DFT (PBEsol) predicts that Sr2Cu2CoO2S2 (I4/mmm) has an electronic density of states near the Fermi level (within about 0.2 eV) of 0.392 states/eV per atom, a DOS spin polarization near E_F of -68.85 % and a max. atomic spin moment m_s of 1.619 μB. Measurements on it find an ordered moment of 3.81 μB (for Co, powder neutron diffraction).